First-principles data

Mn2Fe2PdNi3 (P4mm) (-1.5% [001] uniaxial strain) was studied in GGA-PBEsol, where its near-Fermi-level density of states (DOS, window half-width ≈ 0.2 eV) equals 0.803 states/eV per atom, its DOS spin polarization near EF equals -49.31 %, its maximum site-projected spin moment equals 3.453 μ_B, its strain energy equals 0.794 meV per atom and its applied uniaxial stress (σ > 0 for tension) equals -1.460 GPa. In the lab, Ni (Fm-3m) shows an ordered moment of 0.62 μB (for Ni, neutron scattering). Ni (nickel) (Fm-3m) was studied in DFT-LDA, where its near-Fermi-level density of states (DOS, window half-width ≈ 0.2 eV) equals 1.666 states/eV per atom, its mean Fermi velocity ⟨vF⟩ equals 2.841 10⁵ m/s, its DOS spin polarization near EF equals -78.96 % and its maximum site-projected spin moment equals 0.658 μ_B. As measured, FeAu3 (alloy, Fm-3m) has an ordered moment of 3 μB (for Fe, SQUID magnetometry). Within GGA-PBE, FeAu3 (Pm-3m) (remark: not the ground state) is found to have a near-Fermi-level density of states (DOS, window half-width ≈ 0.2 eV) of 1.412 states/eV per atom, a DOS spin polarization near EF of -78.72 % and a maximum site-projected spin moment of 3.016 μ_B. Within revPBE, Li2Br3 (R-3c) (external pressure of 8 GPa) is found to have a near-Fermi-level density of states (DOS, window half-width ≈ 0.2 eV) of 0.867 states/eV per atom. When Ir (Fm-3m) is measured, the shear modulus is 210 GPa (fcc, 298 K, annealed), the Young's modulus is 524 GPa (annealed), the C11 is 580 GPa (fcc, 298 K) and the C12 is 242 GPa (single crystal, 300 K). fcc iridium (Fm-3m) was studied in GGA-PBE, where its near-Fermi-level density of states (DOS, window half-width ≈ 0.2 eV) equals 0.951 states/eV per atom, its mean Fermi velocity ⟨vF⟩ equals 7.722 10⁵ m/s, its G_VRH equals 208.7 GPa, its VRH Young's modulus equals 520.0 GPa, its stiffness matrix element C11 equals 546.6 GPa and its stiffness matrix element C12 equals 238.1 GPa. HfZrN2 (P4/mmm) was studied in GGA-PBE, where its near-Fermi-level density of states (DOS, window half-width ≈ 0.2 eV) equals 0.309 states/eV per atom and its mean Fermi velocity ⟨vF⟩ equals 10.07 10⁵ m/s. Within GGA-PBE, HfZr2Nb2N5 (I4mm) is found to have a near-Fermi-level density of states (DOS, window half-width ≈ 0.2 eV) of 0.347 states/eV per atom. Mg2PbAsBr3 (P4/mmm) was studied in PBE+D3, where its near-Fermi-level density of states (DOS, window half-width ≈ 0.2 eV) equals 0.132 states/eV per atom. SnMoS4 (P3m1) (at 2 GPa) was studied in DFT-LDA, where its near-Fermi-level density of states (DOS, window half-width ≈ 0.2 eV) equals 0.212 states/eV per atom. Within GGA-PBE, CoAl (cobalt monoaluminide) (P2_13) (-0.5% [001] uniaxial strain) is found to have a near-Fermi-level density of states (DOS, window half-width ≈ 0.2 eV) of 0.786 states/eV per atom, a strain energy of 0.200 meV per atom and an applied uniaxial stress (σ > 0 for tension) of -1.254 GPa. WTiC2 (P-6m2) was studied in LDA (VWN), where its near-Fermi-level density of states (DOS, window half-width ≈ 0.2 eV) equals 0.369 states/eV per atom and its mean Fermi velocity ⟨vF⟩ equals 6.087 10⁵ m/s. HfPtS2Te2 (Pm) ((001) plane strained biaxially by -1%) was studied in GGA-PBE, where its near-Fermi-level density of states (DOS, window half-width ≈ 0.2 eV) equals 0.185 states/eV per atom. Sr2MoCrO6 (P4/mmm) (+1% biaxial strain in the (001) plane) was studied in DFT-LDA (remark: not the ground state), where its near-Fermi-level density of states (DOS, window half-width ≈ 0.2 eV) equals 0.397 states/eV per atom, its DOS spin polarization near EF equals 31.75 %, its maximum site-projected spin moment equals 2.071 μ_B and its average in-plane stress (tensile positive) equals 3.798 GPa. Within GGA-PBE, Hf2Zr2CN2 (R3m) ((0001) plane strained biaxially by +0.75%) is found to have a near-Fermi-level density of states (DOS, window half-width ≈ 0.2 eV) of 0.461 states/eV per atom, a strain energy of 2.001 meV per atom and an average in-plane stress (tensile positive) of 2.928 GPa. RuCo (P3m1) was studied in r²SCAN+rVV10, where its near-Fermi-level density of states (DOS, window half-width ≈ 0.2 eV) equals 0.923 states/eV per atom, its DOS spin polarization near EF equals -13.00 % and its maximum site-projected spin moment equals 1.847 μ_B. W3Ru2Al3 (Pmm2) was studied in GGA-PBE, where its near-Fermi-level density of states (DOS, window half-width ≈ 0.2 eV) equals 0.466 states/eV per atom. Zr2Ga (I4/mcm) was studied in GGA-PBE, where its near-Fermi-level density of states (DOS, window half-width ≈ 0.2 eV) equals 0.990 states/eV per atom. CuCo3PtNi3 (P-4m2) was studied in vdW-DF-cx, where its near-Fermi-level density of states (DOS, window half-width ≈ 0.2 eV) equals 1.182 states/eV per atom, its DOS spin polarization near EF equals -67.51 % and its maximum site-projected spin moment equals 1.731 μ_B. Sr2HfMnO6 (P4/mmm) (-3% [001] uniaxial strain) was studied in PBE+U (remark: not the ground state; doubtful), where its near-Fermi-level density of states (DOS, window half-width ≈ 0.2 eV) equals 0.249 states/eV per atom and its DOS spin polarization near EF equals 25.53 %. Within GGA-PBE, CuMnCl4 (Cmmm) (remark: doubtful: it relaxed to a cell whose proportions differ from the given one's by over 8%) is found to have a near-Fermi-level density of states (DOS, window half-width ≈ 0.2 eV) of 0.561 states/eV per atom, a DOS spin polarization near EF of 99.25 % and a maximum site-projected spin moment of 4.262 μ_B. Within GGA-PBEsol, NiPt3GeSi3 (Pm) ((010) plane strained biaxially by -3.6%) is found to have a near-Fermi-level density of states (DOS, window half-width ≈ 0.2 eV) of 0.292 states/eV per atom. Within GGA-PBEsol, Ni3Au3Sn2 (R-3m) ((10-10) plane strained biaxially by +1%) is found to have a near-Fermi-level density of states (DOS, window half-width ≈ 0.2 eV) of 0.463 states/eV per atom, a strain energy of 0.178 meV per atom and an average in-plane stress (tensile positive) of 0.288 GPa. Si4GeC3 (P-43m) (-3% equibiaxial strain in (001), other strain components zero) was studied in GGA-PBE, where its near-Fermi-level density of states (DOS, window half-width ≈ 0.2 eV) equals 0.124 states/eV per atom, its strain energy equals 27.48 meV per atom and its average in-plane stress (tensile positive) equals -12.19 GPa. Within GGA-PBEsol, Y2CO (R-3m) (remark: doubtful) is found to have a near-Fermi-level density of states (DOS, window half-width ≈ 0.2 eV) of 0.127 states/eV per atom. Within PBE+D3(BJ), AgIn (P4/mmm) is found to have a near-Fermi-level density of states (DOS, window half-width ≈ 0.2 eV) of 0.336 states/eV per atom and a mean Fermi velocity ⟨vF⟩ of 12.07 10⁵ m/s. RuNi (P4/mmm) (+3% [100] uniaxial strain, lateral dimensions fixed) was studied in r²SCAN, where its near-Fermi-level density of states (DOS, window half-width ≈ 0.2 eV) equals 1.270 states/eV per atom, its mean Fermi velocity ⟨vF⟩ equals 4.003 10⁵ m/s, its strain energy equals 12.61 meV per atom and its applied uniaxial stress (σ > 0 for tension) equals 10.78 GPa. Within DFT-LDA, T-lanthanum copper oxide (I4/mmm) (+2% [001] uniaxial strain, lateral dimensions fixed) is found to have a near-Fermi-level density of states (DOS, window half-width ≈ 0.2 eV) of 0.155 states/eV per atom. lonsdaleite-type elemental tin was studied in DFT-LDA (remark: doubtful), where its near-Fermi-level density of states (DOS, window half-width ≈ 0.2 eV) equals 0.038 states/eV per atom. Within PBE+D3, CeS (Fm-3m) (remark: doubtful) is found to have a near-Fermi-level density of states (DOS, window half-width ≈ 0.2 eV) of 2.376 states/eV per atom. Within GGA-PBEsol, Hf2Si2PI (P4mm) (+1% [001] uniaxial strain) (remark: doubtful) is found to have a near-Fermi-level density of states (DOS, window half-width ≈ 0.2 eV) of 0.196 states/eV per atom. Within GGA-PBE, ordered Zr0.5Ti0.5Ge (R-3m) (+0.8% [0001] uniaxial strain) is found to have a near-Fermi-level density of states (DOS, window half-width ≈ 0.2 eV) of 0.280 states/eV per atom, a strain energy of 0.142 meV per atom and an applied uniaxial stress (σ > 0 for tension) of 0.321 GPa. Mn6IrPt (P-6m2) was studied in r²SCAN, where its near-Fermi-level density of states (DOS, window half-width ≈ 0.2 eV) equals 0.717 states/eV per atom.